Hf1 Os1 Si1 [Ima2] / r²SCAN / volume: 15.6 Å³/atom
Fe3 Nb2 Re2 [P6/mmm] / r²SCAN / volume: 14.2 Å³/atom
Sb5 Ti1 U3 [P6₃/mcm] / r2SCAN+rVV10 / volume: 25.2 Å³/atom
Co1 F6 Li1 Ni1 [Cmmm] / r2SCAN+U / volume: 10.6 Å³/atom
Au1 F3 Lu2 O2 [R3̄m] / HSE06 / volume: 14.9 Å³/atom
LiPdCl3 [R3c] / r2SCAN+rVV10 / volume: 19.5 Å³/atom
O3-NaScO₂ / HSE06 / volume: 11.7 Å³/atom; vs expt.: volume = 11.77 Å³/atom (diffraction)
Cs1 Hf1 O3 Tl1 [C2/m] / r²SCAN / volume: 22.1 Å³/atom
B2 O3 [I2₁3] / PBE / volume: 16.5 Å³/atom; vs expt.: B2 O3 (P3121): volume = 9.05 Å³/atom (diffraction)
F3 Mn1 [C2/c] / r2SCAN+rVV10 / volume: 12.3 Å³/atom; vs expt.: volume = 12.55 Å³/atom (diffraction)
Ba2 Bi1 O6 Sb1 [C2/m] / r²SCAN / volume: 15.7 Å³/atom; vs expt.: volume = 15.54 Å³/atom (diffraction)
Ga3 Mo1 O6 [R3̄] / r2SCAN+U / volume: 10.2 Å³/atom
F6 Fe1 Mo1 [R3̄] / r2SCAN+rVV10 / volume: 12.6 Å³/atom
Co1 O6 Ru1 Sr2 [P1̄] / r²SCAN / volume: 11.9 Å³/atom
Hf6PtAs2 [P-6] / r²SCAN / volume: 19.4 Å³/atom
Bi1 Cs1 Hg1 [I4̄m2], treated as non-magnetic / PBE / volume: 57.4 Å³/atom